divanadium nitride (P4₂/mnm, no. 136)
functional: DFT-LDA
energy of formation: -1.2 eV per atom
measured: V2N (P-31m): formation enthalpy = -264.5 kJ/mol (298 K)

BaSrPd₄Bi₄ (C2/m, no. 12)
functional: DFT (PBEsol)
remark: doubtful: it includes the strain energy of another functional's geometry
energy of formation: -0.6 eV per atom

hafnium germanate (P4̄2₁m, no. 113), -1.2% (001) biaxial strain
functional: DFT (PBEsol)
hole mass (harmonic mean over directions): 1.856 m_e
energy relative to the unstrained cell: 4.003 meV/atom
mean in-plane stress, positive in tension: -4.625 GPa

Co₄InBi (P6̄m2, no. 187)
functional: SCAN
remark: doubtful: it includes the strain energy of another functional's geometry
energy of formation: 0.5 eV per atom

Rb₄Ca₃CdCl₁₂ (Im3̄m, no. 229)
functional: PET-MAD-S 1.6 (machine-learned potential)
volume: 30 Å³ per atom

Ca₆CoNiTi₂O₁₂ (R32, no. 155)
functional: DFT (PBEsol)
largest spin moment on one atom: 2.459 μB

Pb₄SSe₂Te (Pm, no. 6)
functional: r2SCAN+rVV10
density: 7.878 g/cm³
mean distance to the nearest neighbour: 2.949 Å
lattice constant a: 4.417 Å
lattice constant b: 4.373 Å
lattice constant c: 12.51 Å
β of the conventional cell: 90.60 °

HgZn₃S₃Se (P3m1, no. 156)
functional: DFT (PBE)
hole mass (harmonic mean over directions): 0.303 m_e
shear modulus (Hill average): 25.40 GPa
Young's modulus (Hill average): 66.73 GPa
elastic constant C11: 92.17 GPa
elastic constant C12: 44.15 GPa

Ba₂PbP₂ (Cmc2₁, no. 36), cell parameters taken from Ba₂PbAs₂
functional: r2SCAN+D3(BJ)
calculated band gap: 0.5 eV

arsenic triselenide (C2/m, no. 12), +2% (100) biaxial strain
functional: HSE06@PBE
remark: doubtful
calculated band gap: 0.9 eV
measured: unstrained As2Se3 (amorphous): optical gap = 1.76 eV (300 K, liquid quenched)

Ni₅In₄Sn₃ (I4mm, no. 107)
functional: DFT (PBE)
largest spin moment on one atom: 0.000 μB

LaNiAl2 (Cmmm), +1.5% biaxial strain in the (001) plane
functional: SevenNet-l3i5 (machine-learned potential)
energy relative to the unstrained cell: 3.288 meV/atom
mean in-plane stress, positive in tension: 1.703 GPa

GaAl₂PAs₂ (Cm, no. 8)
functional: GFN1-xTB (tight binding)
shear modulus (Hill average): 32.47 GPa
Young's modulus (Hill average): 83.58 GPa
Poisson's ratio (Hill average): 0.287
Vickers hardness (empirical estimate): 4.904 GPa
longitudinal speed of sound in a polycrystal: 5.335 km/s
transverse speed of sound in a polycrystal: 2.917 km/s

CsCl-type MgPd (Pm-3m), +2% uniaxial strain along [001]
functional: DFT (PBEsol)
volume: 15 Å³ per atom
measured: unstrained MgPd (Pm-3m): volume = 15.19 Å³/atom (diffraction)

LiCdCoF6 (P-31c), no spin
functional: HSE03
calculated band gap: 4.7 eV

Au2Pb (Fd-3m), +3.6% biaxial strain in the (110) plane
functional: DFT (r2SCAN)
calculated band gap: 0.0 eV
measured: unstrained Au2Pb (Fd-3m): band gap = 0 eV (a metal, no gap)

tribarium tungstate (R3̄, no. 148), +1.6% (0001) biaxial strain
functional: DFT (r2SCAN)
volume: 19 Å³ per atom

manganese sulfate (Cmcm, no. 63), FM spin arrangement
functional: PBE+U
largest spin moment on one atom: 4.219 μB
measured: MnSO4 (orthorhombic, Cmcm): ordered moment = 4.8 μB (for Mn, 4.2 K)

Al₂B₂N₃Sb (Amm2, no. 38)
functional: DFT (PBEsol)
density of states within about 0.2 eV of the Fermi level: 0.172 states/eV per atom

ReSeTe (P6̄m2, no. 187)
functional: r2SCAN+rVV10
remark: doubtful: it includes the strain energy of another functional's geometry
energy of formation: 0.1 eV per atom

tungsten trioxide (P4/nmm, no. 129), -2% (001) biaxial strain
functional: SevenNet-0 (machine-learned potential)
volume: 14 Å³ per atom
measured: unstrained WO3 (P4/nmm): volume = 13.83 Å³/atom (diffraction)

ZrTaTe₄ (P3̄m1, no. 164), [112̄0] axis strained by +1.5%, remaining dimensions unchanged
functional: rev-vdW-DF2
density of states within about 0.2 eV of the Fermi level: 0.573 states/eV per atom

molybdenum diselenide, two-dimensional structure
functional: HSE03
electron affinity: 3.7 eV

ZrSn₂ (Fddd, no. 70)
functional: DFT (PBE)
density of states within about 0.2 eV of the Fermi level: 0.378 states/eV per atom